According to SevenNet-l3i5 (machine-learned potential), Hf₄ZrN₄ in I4/m, no. 87 has an average volume per atom of 13 A^3/atom. At the PET-OMAD-S (machine-learned potential) level, Ca₄Zn in I4/mmm, no. 139 shows an average volume per atom of 34 A^3/atom. Experimentally, Li3CeBi2 (P-3m1) has a volume of 23.63 Å³/atom (200 K, diffraction). According to DFT (r2SCAN), Li₃CeBi₂ in P3̄m1, no. 164 has an average volume per atom of 24 A^3/atom. At the DFT (r2SCAN) level, ordered Cd₀.₂₅Zn₀.₇₅O in P4̄m2, no. 115 (uniaxial strain ε = +1% along [001]) shows an average volume per atom of 13 A^3/atom. When unstrained InN (P63mc) is measured, the volume is 15.39 Å³/atom (diffraction). According to GFN1-xTB (tight binding), wurtzite InN in P63mc (-3% biaxial strain in the (10-10) plane) has an average volume per atom of 17 A^3/atom. According to SevenNet-l3i5 (machine-learned potential), AuAl in P2₁3, no. 198 has an average volume per atom of 17 A^3/atom. According to DFT-PBEsol, Ag₂SiTeO₆ in R3, no. 146 has an average volume per atom of 12 A^3/atom. According to DFT (r2SCAN), MgHfO₃ in R3̄, no. 148 has an average volume per atom of 11 A^3/atom.